{"formula": "rhombohedral Pb3Bi2Se6", "sg": "R-3m, #166", "xc": "r2SCAN+rVV10", "computed Eg [eV]": 0.7}
{"formula": "tetragonal ordered Ta0.5Nb1.5Se", "sg": "P4mm, #99", "xc": "rVV10", "volume per atom [Å³ per atom]": 20}
{"formula": "trigonal SnPbGe2", "sg": "P3m1, #156", "xc": "r²SCAN", "formation enthalpy [eV atom⁻¹]": 0.1}
{"formula": "Ni5ZnSe", "sg": "P4/mmm", "xc": "SevenNet-l3i5 (machine-learned potential)", "volume per atom [Å³ per atom]": 13}
{"formula": "orthorhombic MgZn5GeO8", "sg": "Immm, #71", "xc": "rigid-ion Morse (force field)", "B0 [GPa]": 160}
{"formula": "orthorhombic MnMo2Al3", "sg": "Cmmm, #65", "xc": "HSE06", "remark": "not the ground state", "electronic density of states near the Fermi level (within about 0.4 eV) [states/eV per atom]": 0.562, "largest atomic spin magnetic moment [μ_B]": 3.947}
{"formula": "orthorhombic ScAl3Si2O10", "sg": "Pnn2, #34", "xc": "GGA-PBEsol", "electron effective mass [m_0]": 0.54}
{"formula": "bixbyite gallium oxide", "expt.": "Ga2O3 (beta, monoclinic, C2/m): band gap 4.6 eV (powder, 300 K, diffuse reflectance)", "xc": "LC-ωPBE+SOC", "computed Eg [eV]": 10.0}
{"formula": "cubic Pt3Mg", "sg": "Pm-3m, #221", "expt.": "Pt3Mg (P4/mmm): volume 14.00 Å³/atom (diffraction)", "xc": "r2SCAN-L", "volume per atom [Å³ per atom]": 16}
{"formula": "hexagonal ordered ZrAuGa0.5Al0.5", "sg": "P-6m2, #187", "xc": "SG4", "volume per atom [Å³ per atom]": 18}
{"formula": "orthorhombic TiVW2", "sg": "Cmmm, #65", "xc": "HSE06", "volume per atom [Å³ per atom]": 15}
{"formula": "monoclinic Sb4O2S2TeSe", "sg": "Cm, #8", "case": "[010] axis strained uniaxially by +2%", "xc": "PET-OMat-S+D3(BJ) (machine-learned potential)", "remark": "without LO-TO splitting", "highest optical phonon frequency at Γ [cm-1]": 559}
{"formula": "orthorhombic Nb3W2Mo", "sg": "Amm2, #38", "xc": "LDA", "volume per atom [Å³ per atom]": 16}
{"formula": "monoclinic NaHS (sodium hydrosulfide)", "sg": "P2_1/m, #11", "xc": "HSE12", "min. optical phonon freq. at Γ (imag. as negative) [cm-1]": 81.87}
{"formula": "orthorhombic La3Bi2S", "sg": "Immm, #71", "xc": "GGA-PBEsol", "B0 [GPa]": 61}
{"formula": "tetragonal CuScSe2", "sg": "I-42d, #122", "xc": "r²SCAN", "remark": "without LO-TO splitting", "highest optical phonon frequency at Γ [cm-1]": 285}